Computed values

Within r2SCAN meta-GGA, EuGe2-type calcium disilicide (P-3m1, no. 164) is found to have a bulk modulus of 65 GPa.

MgHgZnSe3 (P3m1, no. 156) (-2% biaxial strain in the (11-20) plane) was studied in Hartree-Fock, where its lowest q = 0 optical phonon frequency ν_opt (minus sign if imaginary) equals 36.41 cm^-1.

In the lab, unstrained Cu3N (Pm-3m) shows a volume of 13.87 Å³/atom (diffraction). Cu3N (Pm-3m) (+2.4% biaxial strain in the (110) plane) was studied in MS-B86bl, where its average volume per atom equals 14.1 Å^3/atom.

Within r2SCAN meta-GGA, Al2SSe2 (Cm, no. 8) is found to have a formation energy from the elements of -1.08 eV/atom.

Ca2Cu3 (Immm, no. 71) was studied in HSE06 hybrid DFT (remark: doubtful: it includes the strain energy of another functional's geometry), where its formation energy from the elements equals -0.09 eV/atom.

Within HSE06 hybrid DFT, Sc2ZrPt3 (Immm, no. 71) (remark: without LO-TO splitting) is found to have a highest phonon wavenumber at q = 0 (without LO–TO splitting) of 229 cm^-1.

ordered In0.5Ga1.5CuO3 (C2/m, no. 12) was studied in r2SCAN meta-GGA, where its Cu–neighbour distance averaged over the 2 closest atoms equals 1.930 Å and its In–neighbour distance averaged over the 2 closest atoms equals 2.198 Å.

ordered Sc0.25In0.25Ga0.5N (R-3m, no. 166) (-1.2% biaxial strain in the (0001) plane) was studied in DFT (PBEsol), where its strain perpendicular to the (0001) plane equals 0.570 %.

Within r2SCAN meta-GGA, ordered Cd0.25Zn0.75Se0.75Te0.25 (P3m1, no. 156) (-0.75% uniaxial strain along [11-20]) is found to have an average strain perpendicular to the loading direction of 0.215 %.

Zr2HfC2N (P-3m1, no. 164) (on the lattice of Zr2NbC2N) was studied in r2SCAN meta-GGA, where its room-temperature resistivity equals 10.1 μΩ-cm.

Within DFT (PBEsol), ordered Sn0.5Ge0.5S2 (I-4, no. 82) (+1.5% biaxial strain in the (100) plane) (remark: without LO-TO splitting) is found to have a highest phonon wavenumber at q = 0 (without LO–TO splitting) of 382 cm^-1.

In2GaN3 (P-3m1, no. 164) (-0.75% uniaxial strain along [0001]) was studied in DFT-LDA, where its strain-induced change in total energy equals 0.832 meV atom⁻¹ and its σ (uniaxial, tension positive) equals -2.752 GPa.